Simulation summary

Compound & Symmetry & Case & Functional & Remark & Mean atomic volume [Å3/atom] & expt. \\
\hline
Ca$_{2}$CuO$_{3}$ & Immm & uniaxial strain ∥ [100]: -3% & HSE06 hybrid DFT & - & 12 & unstrained Ca2CuO3 (Immm): volume = 12.56 Å³/atom (diffraction) \\
Ba$_{2}$OsBiO$_{6}$ & R$\bar{3}$ & uniaxial strain ∥ [1$\bar{1}$00]: -0.75% & DFT (PBEsol) & not the ground state; doubtful: the cells may differ in a second way, such as a distortion that only some of them made, so their differences needn't come from the stated change & 15 & - \\
Al$_{2}$SiO$_{5}$ & Cmcm & - & r2SCAN meta-GGA & - & 9 & Al2SiO5 (P-1): volume = 9.17 Å³/atom (298 K, diffraction) \\
PbSnSe2 & P4/mmm & -0.8% biaxial strain in the (001) plane & r2SCAN+SOC & - & 28 & - \\
K$_{2}$MgH$_{3}$F & Immm & under biaxial strain of +1% in the (001) plane & r2SCAN meta-GGA & - & 16 & - \\
LiSb$_{3}$O$_{4}$Cl$_{2}$ & Amm2 & - & PBEsol+D3 & - & 16 & - \\
CdHg3Te4 & P-4m2 & - & N12 & - & 35 & - \\
Zn$_{2}$SnS$_{4}$ & I$\bar{4}$2m & - & r2SCAN+D3(BJ) & - & 22 & - \\
RhBiSe & P2$_{1}$3 & - & DFT (PBEsol) & - & 21 & - \\
Y2AgGe & Amm2 & - & MS-PBEl & - & 24 & - \\
MnGaGe & P4/nmm & - & DFT-LDA & - & 14 & - \\
Sc$_{3}$In$_{2}$Al$_{2}$N$_{7}$ & R$\bar{3}$m & under biaxial strain of -1% in the (0001) plane & HSE06 hybrid DFT & - & 11 & - \\